Within HSE06 hybrid DFT, NbPtAg3Pd (space group C2/m, No. 12) is found to have a calculated band gap of 0.0 eV.
CsTlMnCl4Br2 (space group I-4m2, No. 119) was studied in DD-r2SCANH, where its calculated band gap equals 2.1 eV.
MnRe2O8 (space group P-3m1) was studied in HSE06 hybrid DFT (remark: not the ground state), where its calculated band gap equals 3.5 eV.
SrCaY2O8 (space group Cm, No. 8) was studied in r2SCAN meta-GGA, where its calculated band gap equals 0.0 eV.
Within rev-vdW-DF2, LiH2I (space group P21/m, No. 11) is found to have a calculated band gap of 4.7 eV.
Mn2SiSe4 (space group I-42m) was studied in HSE06 hybrid DFT, where its calculated band gap equals 2.9 eV.
Lu6TeO12 (space group R-3, No. 148) (on the lattice of Sc6TeO12) was studied in SOGGA11-X, where its calculated band gap equals 7.5 eV.
Within TPSSh, cadmium metasilicate (space group R-3, No. 148) is found to have a calculated band gap of 3.5 eV. Experiment gives CdSiO3 (P21/c) a band gap of 5.1 eV (powder, 10 K, synchrotron UV-VUV luminescence excitation edge).